rev-vdW-DF2 gives CrSiO3 (Pmma) (spins up-up-down) a magnetic moment per atom of 0.27 Bohr magnetons per atom. HSE12s predicts that AgCd2GaS4 (Pmn21) has a computed minimum vertical band gap of 2.364 eV. When it is measured, the band gap is 2.15 eV (300 K). HSE06+D3(BJ) predicts that triclinic C₄₈H₂₀I₄ (P-1) has a computed electronic band gap of 2.71 eV. SevenNet-0 (machine-learned potential) predicts that rhombohedral Pd-Cu-Ni compound Pd₂Cu₃Ni₂ (R3m) (remark: without LO-TO splitting) has a highest optical phonon frequency at Γ of 265 cm-1. DFT (PBEsol) predicts that β-Mo₂N (+1.6% axial strain in the [110] direction) has a reflectance at 589 nm of 58.54 %, an optical constant n at 589 nm of 4.428, an extinction coefficient at 589 nm of 3.641, an optical constant n at 193 nm of 1.408 and an extinction coefficient at 193 nm of 2.542. rigid-ion Morse (force field) gives orthorhombic CaSrSiO₄ (Cmcm) (remark: doubtful: it relaxed to a cell whose proportions differ from the given one's by over 8%) a G_Hill of 59.54 GPa, a Hill-averaged Young's modulus of 157.6 GPa, a ν_VRH of 0.323, a longitudinal acoustic velocity (polycrystalline average) of 7.170 km/s, a speed of sound (shear waves, polycrystal) of 3.666 km/s and a θ_D from the mean sound velocity of 537.6 K. DFT-LDA predicts that PtNi4 (I4/m) has a magnetic moment per atom of 0.56 Bohr magnetons per atom. MACE-MPA-0 (machine-learned potential) predicts that cubic titanium oxide (TiO) (F-43m) has a structural energy difference relative to the P-62m form of 38.12 meV/atom. PET-OMAD-S (machine-learned potential) predicts that MoOs3 (Pmmn) (+0.75% biaxial strain in the (100) plane) has a V/N of 14.3 Å³ per atom. mBEEF gives rhombohedral ordered Sn₀.₅Ge₀.₅S (R-3m) a V/N of 22.0 Å³ per atom. TASK predicts that monoclinic ordered Zn₀.₈Hg₀.₂S₀.₄Te₀.₆ (Cm) has a computed minimum vertical band gap of 1.748 eV. DFT (PBEsol) predicts that Cs2ThI6 (Fm-3m) has a V/N of 46.7 Å³ per atom.